Calculated properties

As measured, Rh (Fm-3m) has a volume of 13.75 Å³/atom (diffraction). PW91 gives Rh (Fm-3m) a cell volume per atom of 14.1 Å³/atom.
PBEsol gives MgCdZn2O4 (P3m1) (3 + 3 superlattice) a cell volume per atom of 12.9 Å³/atom.
PBEsol gives LaThZn4 (Pmma) (2 + 2 superlattice) a cell volume per atom of 20.9 Å³/atom.
PBEsol predicts that KLiTaNbO6 (R3) (superlattice with a 1 + 1 repeat) has a cell volume per atom of 12.4 Å³/atom.
PET-OMat-S (machine-learned potential) gives Pb2SiGeC4 (P3m1) (1 + 1 superlattice) a cell volume per atom of 14.9 Å³/atom.
LDA gives SiGeS4 (Pbcm) (superlattice with a 2 + 2 repeat) a cell volume per atom of 23.1 Å³/atom.
PET-OMat-S (machine-learned potential) gives Al3Ga3As2Sb4 (Pm) (superlattice with a 1 + 1 repeat) a cell volume per atom of 28.0 Å³/atom.
PBEsol predicts that Pb2Cd2Se2TeS (Pm) (superlattice with a 1 + 1 repeat) has a cell volume per atom of 26.9 Å³/atom.
In experiments on CdTe (F-43m), the volume is 34.01 Å³/atom (diffraction). r2SCAN predicts that rock-salt CdTe (Fm-3m) has a cell volume per atom of 27.9 Å³/atom.
In the lab, Ag (Fm-3m) shows a volume of 17.05 Å³/atom (293 K, diffraction). PET-OMAD-S (machine-learned potential) predicts that Ag (Fm-3m) has a cell volume per atom of 16.6 Å³/atom.
PBE gives Pd2GeSi (Pmn21) a cell volume per atom of 15.8 Å³/atom.
PBE gives NiPd (P-6m2) (superlattice with a 3 + 3 repeat) a cell volume per atom of 13.4 Å³/atom.
LDA predicts that AgPb (P4/mmm) (superlattice with a 1 + 1 repeat) has a cell volume per atom of 22.0 Å³/atom.
Stillinger-Weber (force field) predicts that Zn2TeS (P-4m2) has a cell volume per atom of 24.2 Å³/atom.
r²SCAN+D3(BJ) gives GeSSe (P3m1) a cell volume per atom of 21.3 Å³/atom.
SCAN predicts that HfTi (P-6m2) (3 + 3 superlattice) has a cell volume per atom of 19.4 Å³/atom.
EAM (force field) gives Pd2Fe2CoPtNi2 (Pmmm) (2 + 2 superlattice) a cell volume per atom of 12.6 Å³/atom.
Experiment gives OsAs2 (Pnnm) a volume of 16.82 Å³/atom (diffraction). PBEsol gives marcasite-type OsAs2 a cell volume per atom of 16.9 Å³/atom.
vdW-DF-C09 predicts that LiSbS2 (P4/mmm) has a cell volume per atom of 20.1 Å³/atom.
PBEsol gives Ti2Nb2Si3Pd (Pmmm) a cell volume per atom of 14.8 Å³/atom.
GFN1-xTB (tight binding) gives NbMoS4 (Cm) (remark: doubtful: it relaxed to a cell whose proportions differ from the given one's by over 8%) a cell volume per atom of 16.5 Å³/atom.
PET-OMAD-S (machine-learned potential) gives Ga2AlBP4 (Pm) a cell volume per atom of 17.8 Å³/atom.
PBEsol predicts that ScInN2 (P3m1) (superlattice with a 1 + 1 repeat) has a cell volume per atom of 14.7 Å³/atom.
r2SCAN gives CdMg3S4 (Cm) a cell volume per atom of 23.3 Å³/atom.